Computed values

Crystal  Space group  experiment  Theory  Atomic volume [Å^3/atom]
Cs₂Cu₃F₁₂Ti  P2₁/c  -  r²SCAN  15.8
Ca₂CsF₇Rb₂  I4/mmm  -  r²SCAN  19.2
Cs2CuBr3  C2/c  -  r2SCAN+rVV10  35.8
BaNb3S6  P63/mcm  -  r²SCAN  23.6
Cu₂S₄ZnZr  I4̄2m  -  r²SCAN  19.9
Br₃TeU  P2/c  -  r2SCAN+rVV10  35.3
Br₆NaRbZr  P3̄1c  -  r2SCAN+rVV10  35.8
Ge₃La₂PtZn₄  P4̄m2  -  r²SCAN  19.4
Cs₂H₆InK  Fm3̄m  -  r²SCAN  19.2
C₄FeTm₂  Ibam  -  r²SCAN  12.3
LiNa₂Se₄Ta  P4̄2m  -  r2SCAN+rVV10  38.6
Hf2MnCo2Al5  P4/mbm  -  r²SCAN  15.2
K₄Pu₃Te₈Zr  R3̄m  -  r2SCAN+rVV10  35.4
BrS₄Sb₂Sc  C2/m  -  r2SCAN+rVV10  24.8
O₈Rb₃Ru₂Tl  P3̄m1  -  r²SCAN  19.9
CuHf₂LaN₄  Cmcm  -  r²SCAN  12.7
Ce2PrSmN4  P2/m  -  r²SCAN  16.5
Yb3Ag2  P4/mbm  volume = 28.49 Å³/atom (diffraction)  r²SCAN  26.6
Ca₂InZn₅  Cmcm  -  r²SCAN  20.5
Fe₂GaLi₃O₆  P3̄m1  -  r2SCAN+U  9.0
F₂FeLiO₈P₂V  P1  -  r2SCAN+U  11.4
Ca₂CrO₆Ti  P2₁/c  -  r2SCAN+U  10.8
Cs₂O₁₂ReU₃  R3̄m  -  r2SCAN+U  18.8
C₇H₈N₂O₄S  P1̄  volume = 10.25 Å³/atom (299 K, diffraction)  r2SCAN+rVV10  9.5
Br₅In₂RbZn  I4/mcm  -  r2SCAN+rVV10  31.0
Pt₂Ti₃Zn  Pmma  -  r²SCAN  15.4
B₃InO₆  C2  -  r²SCAN  12.0
K5As4  C2/m  -  r2SCAN+rVV10  31.4
In₂Pd₃PtTe₆  P3̄m1  -  r2SCAN+rVV10  24.7
La4Ni2Au  Cc  -  r²SCAN  26.2
Ba₂Bi₄In₃  Cmce  -  r2SCAN+rVV10  33.3
BrI₂Rb₅S  Cmcm  -  r2SCAN+rVV10  43.1